Calculated properties

Compound, Symmetry, Case, Functional, Result, experimental value
tetragonal Mn1 Se1, I-4m2, -, HSE03, net magnetic moment 0.0 μB per atom, -
MoMn3O8, P2/m, -, SevenNet-l3i5 (machine-learned potential), shear modulus (Hill average) 50.62 GPa; Young's modulus (Hill average) 136.4 GPa, -
N1 Ti1, -, -, GFN1-xTB (tight binding), shear modulus (Hill average) 101.3 GPa; Young's modulus (Hill average) 265.7 GPa; elastic constant C11 369.2 GPa; elastic constant C12 167.2 GPa; elastic constant C44 101.5 GPa; Poisson's ratio (Hill average) 0.311, "shear modulus 173 GPa (Brillouin scattering), Young's modulus 345 GPa, C11 625 GPa (cubic), C12 165 GPa (cubic), C44 163 GPa (cubic), Poisson's ratio 0.222 (ceramic, hot isostatically pressed at 180 MPa, about 99.3% dense, vibrating discs)"
Ruddlesden–Popper Sr3Ir2O7, Ccce, "ε_[100] = +2%, uniaxial", r2SCAN, calculated band gap 0.0 eV, "unstrained Sr3Ir2O7 (tetragonal Ruddlesden-Popper n=2, Ccce): band gap 0.13 eV (quoted earlier experiment)"